1. Sc<sub>2</sub>MnFeCGe<sub>2</sub> (Cm, #8), (010) face, film thickness 3.7 Å: r²SCAN (remark: doubtful: this method may have relaxed the cell to another structure than the given one) magnetization M 1.0 μB per atom
2. Ta<sub>4</sub>AuC<sub>3</sub> (P6<sub>3</sub>/mmc, #194), B at the C position (B<sub>C</sub>) (site 2 of 2), x_B = 16.7%: vdW-DF2 density of states within about 0.4 eV of the Fermi energy 0.410 states/eV per atom
3. keithconnite (Pd<sub>20</sub>Te<sub>7</sub>), Se at the Te position (Se<sub>Te</sub>) (12-fold site), 1 out of 14: GGA-PBEsol unit cell dimension a 11.78 angstrom, unit cell dimension c 11.16 angstrom, mean distance between the dopant and its 12 nearest neighbours 2.826 angstrom, lattice volume change on a per-atom basis -0.545 %
4. cubic BaZrO3 (Pm-3m), Lu substituting for Ba, 1 in 8: r²SCAN (remark: doubtful) substitutional energy 2.3 eV
5. Cr<sub>2</sub>Ru<sub>4</sub>BeSn (P4/mmm, #123): DFT-LDA (remark: doubtful) average volume per atom 13 Å³ per atom
6. LiAlSe2 (I-42d), (110) surface, 10.3 Å film: LAK (remark: doubtful: it includes the strain energy of another functional's geometry) E<sub>surf</sub> 0.6 J m⁻²
7. KAlS<sub>2</sub> (C2/c, #15): HSE calculated minimum vertical band gap 4.518 eV
8. Sr2CdO3 (Imm2), neutral Cd vacancy, 30-atom cell: GGA-PBEsol average outward displacement of the defect's nearest neighbors 0.325 angstrom, maximum displacement of a host atom from its unrelaxed position 0.458 angstrom
9. Ti4TaV3Si8 (Pmm2), neutral Ti vacancy (site 3 of 4), 32-atom cell, from the pure elements: r²SCAN+SOC (remark: doubtful: it includes the strain energy of another functional's geometry) defect formation energy 1.9 eV
10. La<sub>6</sub>ZnIn<sub>5</sub> (Cmmm, #65): GGA-PBEsol density of states within about 0.4 eV of the Fermi energy 0.814 states/eV per atom
11. fluorite-type purple gold: vdW-DF3-opt2 density of states within about 0.4 eV of the Fermi energy 0.299 states/eV per atom
12. AuAg<sub>3</sub>In<sub>8</sub> (Pm-3m, #221), (111) face, film thickness 11.4 Å: r²SCAN+SOC calculated energy gap 0.0 eV
13. Mg<sub>2</sub>ScZn<sub>9</sub> (C2/m, #12), neutral Sc-on-Mg antisite (Sc<sub>Mg</sub>), 36-site supercell: r²SCAN density of states within about 0.4 eV of the Fermi energy 0.319 states/eV per atom
14. Co2Pt5Ni3 (C2/m): GGA-PBEsol density of states within about 0.2 eV of the Fermi energy 1.251 states/eV per atom, spin polarisation near the Fermi level -56.15 %, G<sub>H</sub> 115.0 GPa, VRH-averaged elastic modulus E 299.8 GPa, largest on-site spin moment 1.949 μB, Poisson's ratio (Hill) 0.303
15. WPtAu (P4/nmm, #129), (100) face, film thickness 6.9 Å: r²SCAN work function Φ 4.8 eV
16. MgCdSTe (R3m, #160), (11-20) face, film thickness 6.5 Å: PET-MAD-S 1.6+D3(BJ) (machine-learned potential) E<sub>surf</sub> 0.5 J m⁻²
17. PtSn<sub>2</sub>V<sub>2</sub>Se<sub>10</sub> (Cm, #8): r²SCAN+rVV10 density of states within about 0.4 eV of the Fermi energy 0.470 states/eV per atom, spin polarisation near the Fermi level 48.31 %, largest on-site spin moment 1.625 μB
18. gallium(II) telluride (R-3m, #166), free-standing 2D crystal, 3 layers thick: r²SCAN+D3(BJ) calculated energy gap 0.9 eV; vs expt.: GaTe (C2/m): band gap = 1.67 eV (nanostructure, 4 layers, room-temperature photoluminescence peak)
19. LaCoC (P2<sub>1</sub>/c, #14), (010) face, film thickness 9.4 Å: SevenNet-0 (machine-learned potential) E<sub>surf</sub> 0.8 J m⁻²
20. Pt<sub>3</sub>Cu<sub>16</sub>Au<sub>2</sub>Zn<sub>3</sub> (P1, #1), middle pair: HSE (remark: doubtful: it includes the strain energy of another functional's geometry) defect pairing energy (negative when pairing is favourable) -0.043 eV
21. Ga5Al3Se4S4 (P3m1), Sb substituting for S (site 1 of 4), 1 in 12: HSE06+D3(BJ) calculated largest gap near E<sub>F</sub> 0.640 eV, calculated energy gap between occupied and unoccupied states 0.172 eV, largest on-site spin moment 0.210 μB
22. CoCuInBi (Pmc2<sub>1</sub>, #26): vdW-DF2 density of states within about 0.2 eV of the Fermi energy 0.719 states/eV per atom
23. Y<sub>4</sub>CuAg<sub>3</sub>Se<sub>8</sub> (P3m1, #156): MACE-MPA-0 (machine-learned potential) formation energy from the elements -1.2 eV/atom
24. Ca4Ag2BiSbS8 (C2/m): r²SCAN average volume per atom 23 Å³ per atom